DFT results

[r²SCAN] rhombohedral Hg₅Sn (R32) (remark: doubtful: it relaxed to a cell whose proportions differ from the given one's by over 8%): mean atomic volume = 26 Å^3/atom
[PBE] In2GaAlO6 (P-6m2), -1.5% biaxial strain in the (0001) plane: mean atomic volume = 11 Å^3/atom
[PBE] hexagonal Tm₃YCo₂Ga₆ (P6₃/mmc): mean atomic volume = 19 Å^3/atom
[r²SCAN] cubic BaH₂ (Fm3̄m): mean atomic volume = 21 Å^3/atom [lab value: BaH2 (Pnma): volume = 18.54 Å³/atom (diffraction)]
[RPBE] trigonal MgHgO₂ (P3m1): mean atomic volume = 16 Å^3/atom
[WC] SnSi5Ge6 (Cm): mean atomic volume = 23 Å^3/atom
[r2SCAN+rVV10] cubic WRuSi (F4̄3m): mean atomic volume = 16 Å^3/atom
[PBEsol] rhombohedral PbZnS₂ (R3̄m): mean atomic volume = 21 Å^3/atom